Calculations on SnGe [No. 186] with RPBE yield a calculated band gap of 0.00 eV.
Calculations on Ba2BiTaO6 [C2/m] with PBE0@PBE yield a calculated band gap of 4.27 eV. Measurements on Ba2BiTaO6 (R-3) find a band gap of 3.2 eV (film, 40 nm, optical absorption).
Calculations on B82 InNi2 (10 GPa) with GGA-PBE yield a calculated band gap of 0.00 eV.
With TPSS, we obtain for TaMo2NbS8 [No. 187] (4 GPa) a calculated band gap of 0.00 eV.